Compound & Space group & Method & Result & measured \\
\hline
rhombohedral CrF$_3$ (chromium fluoride) & R-3c, No. 167 & r²SCAN0 & spin contribution to the Cr magnetic moment 2.43 Bohr magnetons & ordered moment = 3 μB (for Cr, 4.2 K) \\
orthorhombic Cr$_2$SiO$_4$ & Fddd, No. 70 & BEEF-vdW & spin contribution to the Cr magnetic moment 2.86 Bohr magnetons & - \\
Cr2AlC MAX phase & P63/mmc & optB88-vdW & spin contribution to the Cr magnetic moment 0.58 Bohr magnetons; spin contribution to the C magnetic moment 0.02 Bohr magnetons & - \\
hexagonal Cr$_2$GaC (chromium gallium carbide) & P6$_3$/mmc, No. 194 & OFR2 & spin contribution to the Cr magnetic moment 0.89 Bohr magnetons & - \\
1T-CrTe$_2$ & P-3m1, No. 164 & optB86b-vdW & spin contribution to the Cr magnetic moment 2.68 Bohr magnetons & - \\
Cr$_2$GeC MAX phase & - & r²SCAN+rVV10 & spin contribution to the Cr magnetic moment 1.98 Bohr magnetons & - \\
MgCr2O4 & Cmcm & optB88-vdW & spin contribution to the Cr magnetic moment 2.26 Bohr magnetons & MgCr2O4 (I41/amd): ordered moment = 2.08 μB (for Cr, neutron diffraction) \\
rock-salt CrN & Fm-3m & optB86b-vdW & spin contribution to the Cr magnetic moment 2.00 Bohr magnetons & ordered moment = 2.4 μB (for Cr, in the orthorhombic phase below the Néel point, by neutron diffraction) \\
orthorhombic CrAs & - & AM05 & spin contribution to the Cr magnetic moment 0.97 Bohr magnetons; spin contribution to the As magnetic moment 0.02 Bohr magnetons & ordered moment = 1.7 μB (MnP type, for Cr, double-helical magnetic order) \\
delafossite CrPdO$_2$ & - & r²SCAN+D3 & spin contribution to the Cr magnetic moment 2.32 Bohr magnetons & ordered moment = 2.2 μB (delafossite, single crystal, for Cr, 2 K, single-crystal neutron diffraction) \\
uvarovite (Cr$_2$Ca$_3$Si$_3$O$_{12}$) & - & vdW-DF3-opt2 & spin contribution to the Cr magnetic moment 2.38 Bohr magnetons & - \\
Cr2(SO4)3 & R-3 & BLYP & spin contribution to the Cr magnetic moment 2.39 Bohr magnetons & - \\
cubic ZnCr$_2$O$_4$ (zinc chromium oxide) & Fd-3m, No. 227 & HSEsol & spin contribution to the Cr magnetic moment 2.42 Bohr magnetons & - \\
pseudo-hollandite Cr$_5$TlSe$_8$ & - & r²SCANh & spin contribution to the Cr magnetic moment 3.00 Bohr magnetons & - \\
rutile-type CrO$_2$ & - & rev-vdW-DF2 & spin contribution to the Cr magnetic moment 1.73 Bohr magnetons & - \\
CrSb2 & Pnnm & MS2 & spin contribution to the Cr magnetic moment 2.56 Bohr magnetons & ordered moment = 1.9 μB (orthorhombic marcasite, for Cr, neutron diffraction) \\
monoclinic CrS & - & optB88-vdW & spin contribution to the Cr magnetic moment 3.00 Bohr magnetons & ordered moment = 3.4 μB (for Cr, 77 K) \\
monoclinic Cr$_2$K$_3$P$_3$S$_{12}$ & P2$_1$/c, No. 14 & r²SCAN+rVV10 & spin contribution to the Cr magnetic moment 2.72 Bohr magnetons & - \\
D8m Cr$_5$Si$_3$ & - & HSE06 & spin contribution to the Cr magnetic moment 3.22 Bohr magnetons; spin contribution to the Si magnetic moment 0.00 Bohr magnetons & - \\
spinel CdCr2Se4 & Fd-3m & HSE06 & spin contribution to the Cr magnetic moment 3.04 Bohr magnetons & - \\
hexagonal CrH & - & SCAN & spin contribution to the Cr magnetic moment 2.23 Bohr magnetons & - \\
YCrO4 & I41/amd & vdW-DF-cx & spin contribution to the Cr magnetic moment 0.74 Bohr magnetons & - \\
orthorhombic Cr$_3$B$_4$ (chromium boride) & Immm, No. 71 & PBE+D3 & spin contribution to the Cr magnetic moment 0.00 Bohr magnetons & - \\
spinel Cr$_2$CdS$_4$ & - & vdW-DF2 & spin contribution to the Cr magnetic moment 2.78 Bohr magnetons & ordered moment = 3 μB (normal cubic spinel, single crystal, for Cr, 2 K, SQUID magnetometry) \\